| crystal | symmetry | system | functional | remark | result | experimental value |
|---|---|---|---|---|---|---|
| TiFeCoIn | F-43m | on the lattice of TiFeCoAl | PBEsol | - | net magnetization 0.00 μB per atom | - |
| Zn2Cd3Se3Te2 | R3m | - | SevenNet-0 (machine-learned potential) | - | G<sub>VRH</sub> 13.14 GPa; Hill Young's modulus E<sub>H</sub> 35.70 GPa; elastic stiffness c11 61.77 GPa; elastic stiffness c12 32.10 GPa; elastic stiffness c13 30.03 GPa; elastic stiffness c33 69.53 GPa | - |
| Hf<sub>4</sub>Cr<sub>2</sub>IrRh | P4/mmm | - | PBEsol | - | net magnetization 0.21 μB per atom | - |
| Pb<sub>4</sub>HgTe<sub>5</sub> | I4/mmm | -2% isotropic strain within the (001) plane | GFN1-xTB (tight binding) | - | volume 28.5 A^3/atom | - |
| TaFeRh<sub>6</sub> | P4/mmm | - | HSE06 | - | net magnetization 0.52 μB per atom | - |
| NaLa2TaO6 | P21/c | +1.5% shear strain between [010] and [001] | HSE06 | - | calculated VBM–CBM gap 5.71 eV | - |
| Rh<sub>3</sub>Au | Cmmm | - | r2SCAN | - | E<sub>form</sub> 0.18 eV atom⁻¹ | - |
| VTaGe | I4/mmm | - | MACE-MPA-0 (machine-learned potential) | - | elastic stiffness c11 153.6 GPa; elastic stiffness c12 190.2 GPa; elastic stiffness c13 110.1 GPa; elastic stiffness c33 342.6 GPa; elastic stiffness c44 60.60 GPa | - |
| BaPt<sub>4</sub>O<sub>8</sub> | R-3m | - | SCAN | doubtful: it includes the strain energy of another functional's geometry | E<sub>form</sub> -0.94 eV atom⁻¹ | - |
| Ti<sub>2</sub>Fe<sub>2</sub>In | P4/mbm | - | PBEsol | doubtful: two programs disagree under PBEsol | spectral reflectance at 589 nm 55.67 %; k at 589 nm 3.355 | - |
| CuPS<sub>3</sub> | P4<sub>2</sub>/mnm | at a pressure of 4 GPa | PBEsol | - | calculated min. direct gap 1.152 eV | CuPS3 (P42/mnm) at ambient pressure: band gap 2.2 eV (298 K, UV-vis diffuse reflectance) |
| AuNiS<sub>2</sub> | C2/c | - | PBEsol | - | average Ni-site bond length (6 nearest neighbors) 2.271 angstrom | - |